Computed values

LaCu2InO4 [C2/m], N_O defect (2-fold site), doped with 12.5% nitrogen, biaxially strained by +2% in the ordered crystal's own (001) plane / GGA-PBE / length of lattice vector a: 11.92 Å / lattice parameter b: 3.716 Å / c lattice constant: 6.141 Å / average distance from the impurity site to its closest neighbour: 1.782 Å / ΔV/V (per-atom volumes): -0.054 %
θ-tantalum nitride [P-6m2] / GGA-PBEsol / length of lattice vector a: 2.926 Å / c lattice constant: 2.873 Å; vs experimental value: a = 2.938, c = 2.883 Å (diffraction)
Zn6SSe5 [P3m1], N substituting for S, 1 in 4 / GGA-PBEsol / length of lattice vector a: 3.911 Å / c lattice constant: 19.38 Å / average distance from the dopant site to its 4 nearest neighbors: 1.975 Å / ΔV/V (per-atom volumes): -2.023 %
LaYAl2O6 [Imm2] / GGA-PBE / length of lattice vector a: 5.343 Å / lattice parameter b: 7.555 Å / c lattice constant: 5.360 Å
Lu2Sc3N5 [Immm] / GGA-PBE / length of lattice vector a: 3.255 Å / lattice parameter b: 4.608 Å / c lattice constant: 16.27 Å / D_calc: 7.549 g/cm^3 / mean NN distance: 2.280 Å / smallest interatomic separation: 2.250 Å
TiTaAlC [P-3m1], In substituting for Al, 1 in 8 / GGA-PBEsol / length of lattice vector a: 3.061 Å / c lattice constant: 13.83 Å / average distance from the dopant site to its 12 nearest neighbors: 2.984 Å / ΔV/V (per-atom volumes): 1.002 %
Pb4S3Se [Pmmm], I_Se defect, 1 in every 4 substituted / r²SCAN / length of lattice vector a: 4.241 Å / lattice parameter b: 6.073 Å / c lattice constant: 8.667 Å / average distance from the dopant site to its 6 nearest neighbors: 3.234 Å / ΔV/V (per-atom volumes): 1.905 %
Sn4SiGe3 [P3m1], Ga_Sn defect (site 4 of 4), 1 in every 16 substituted / r²SCAN / length of lattice vector a: 4.277 Å / c lattice constant: 14.07 Å / average distance from the dopant site to its 4 nearest neighbors: 2.487 Å / ΔV/V (per-atom volumes): -1.671 %
Mg2LaNi [Cmcm] / r²SCAN / length of lattice vector a: 4.291 Å / lattice parameter b: 10.09 Å / c lattice constant: 8.209 Å; vs experimental value: a = 4.227, b = 10.303, c = 8.36 Å (diffraction, on the paper's own axes)
Sc2YInAl2N6 [P1], C_N defect (site 2 of 6), C doping level: 8.33% / GGA-PBE / length of lattice vector a: 5.150 Å / lattice parameter b: 6.071 Å / c lattice constant: 6.124 Å / average distance from the dopant site to its 4 nearest neighbors: 2.162 Å / ΔV/V (per-atom volumes): 0.761 %
WGe2 (tungsten digermanide) [I4/mmm] / r²SCAN / length of lattice vector a: 3.323 Å / c lattice constant: 8.184 Å / D_calc: 12.09 g/cm^3 / mean NN distance: 2.672 Å / smallest interatomic separation: 2.658 Å; vs experimental value: a = 3.32, c = 8.192 Å (powder, diffraction), density = 12.1 g/cm³ (MoSi2 type, X-ray density, Ge-rich limit of homogeneity range, X-ray powder diffraction)
CaSnSiO5 [C2/c] / GGA-PBEsol / length of lattice vector a: 6.695 Å / lattice parameter b: 8.922 Å / c lattice constant: 7.174 Å / D_calc: 4.509 g/cm^3 / mean NN distance: 1.799 Å / angle between the a and c axes of the conventional cell: 113.4 degrees; vs experimental value: a = 6.668 Å (X-ray diffraction, on the paper's own axes), density = 4.3 g/cm³ (malayaite)
Cd2SeTe [R3m] / GGA-PBE / length of lattice vector a: 4.533 Å / c lattice constant: 22.19 Å
Ge7Si [C2/m] / GGA-PBEsol / length of lattice vector a: 11.25 Å / lattice parameter b: 7.973 Å / c lattice constant: 7.982 Å / D_calc: 4.977 g/cm^3 / mean NN distance: 2.420 Å / angle between the a and c axes of the conventional cell: 90.00 degrees
WSe2 (tungsten diselenide) [P6_3/mmc], with -3% equibiaxial strain applied parallel to (0001) / PBE+D3(BJ) / length of lattice vector a: 3.182 Å / c lattice constant: 12.94 Å; vs experimental value: unstrained WSe2 (2H, P63/mmc): a = 3.286 Å
GeSi4C5 [I-4m2], Sb substituting for Ge, 1 in 5 / GGA-PBE / length of lattice vector a: 3.145 Å / c lattice constant: 22.26 Å / average distance from the dopant site to its 4 nearest neighbors: 2.083 Å / ΔV/V (per-atom volumes): 1.008 %
Ba2PdO3 [Immm] / GGA-PBEsol / length of lattice vector a: 3.823 Å / lattice parameter b: 4.082 Å / c lattice constant: 13.22 Å; vs experimental value: a = 3.836, b = 4.08, c = 13.335 Å (diffraction, on the paper's own axes)
HfZr2TiN4 [P4/mmm] / r²SCAN / length of lattice vector a: 4.500 Å / c lattice constant: 4.500 Å
InGaAlN3 [Cm], Zn substituting for In (site 2 of 2), 1 in 4 / GGA-PBE / length of lattice vector a: 16.99 Å / lattice parameter b: 3.247 Å / c lattice constant: 5.729 Å / average distance from the dopant site to its 4 nearest neighbors: 2.030 Å / ΔV/V (per-atom volumes): -2.443 %
CdZnTe2 [P-4m2], Ga substituting for Cd, 1 in 8 / GGA-PBE / length of lattice vector a: 4.503 Å / c lattice constant: 6.449 Å / average distance from the dopant site to its 4 nearest neighbors: 2.803 Å / ΔV/V (per-atom volumes): 0.077 %
In4GaAs5 [R3m], P substituting for As (site 3 of 5), 1 in 20 / GGA-PBEsol / length of lattice vector a: 4.243 Å / c lattice constant: 51.98 Å / average distance from the dopant site to its 4 nearest neighbors: 2.512 Å / ΔV/V (per-atom volumes): -0.525 %
Nb2WMoS8 [Pmm2], Bi_Nb defect (site 1 of 2), Bi doping level: 12.5% / r²SCAN+D3(BJ) / length of lattice vector a: 3.272 Å / lattice parameter b: 12.19 Å / c lattice constant: 5.727 Å / average distance from the dopant site to its 6 nearest neighbors: 2.685 Å / ΔV/V (per-atom volumes): 2.009 %
GaSb (gallium antimonide) [P3m1] / GGA-PBEsol / length of lattice vector a: 4.307 Å / c lattice constant: 7.100 Å
Ti2GeSi3 [C2] / GGA-PBE / length of lattice vector a: 4.869 Å / lattice parameter b: 8.371 Å / c lattice constant: 4.954 Å
Zn2SnGeN4 [Pc] / GGA-PBEsol / length of lattice vector a: 5.334 Å / lattice parameter b: 6.581 Å / c lattice constant: 5.629 Å / D_calc: 6.356 g/cm^3 / mean NN distance: 1.946 Å / angle between the a and c axes of the conventional cell: 90.08 degrees
Cd9TeSe8 [R3m], large pair separation / r²SCAN / length of lattice vector a: 13.12 Å / c lattice constant: 21.41 Å / closest separation of the Te atom pair: 7.130 Å
WMo2S6 [Cm] / PBE+D3(BJ) / length of lattice vector a: 12.14 Å / lattice parameter b: 3.154 Å / c lattice constant: 9.438 Å
Si3GeO8 [Cmmm], Ga_Si defect (site 2 of 2), 1 in every 6 substituted / r²SCAN / length of lattice vector a: 6.028 Å / lattice parameter b: 6.120 Å / c lattice constant: 5.512 Å / average distance from the dopant site to its 6 nearest neighbors: 1.921 Å / ΔV/V (per-atom volumes): 3.725 %
cubic BaZrO3 [Pm-3m], N substituting for O, 16.7% N / GGA-PBEsol / length of lattice vector a: 4.213 Å / average distance from the dopant site to its 2 nearest neighbors: 2.173 Å / ΔV/V (per-atom volumes): 2.016 %
Ru2Al3 [I4/mmm] / r²SCAN / length of lattice vector a: 3.077 Å / c lattice constant: 14.27 Å
NiO [R-3m], Fe substituting for Ni, 1 in 14 / GGA-PBEsol / length of lattice vector a: 2.924 Å / c lattice constant: 7.140 Å / average distance from the dopant site to its 6 nearest neighbors: 2.077 Å / ΔV/V (per-atom volumes): 0.740 %
Ga7Te10 [R32], Si substituting for Ga (site 1 of 3), 1 in 14 / GGA-PBE (remark: doubtful) / length of lattice vector a: 14.73 Å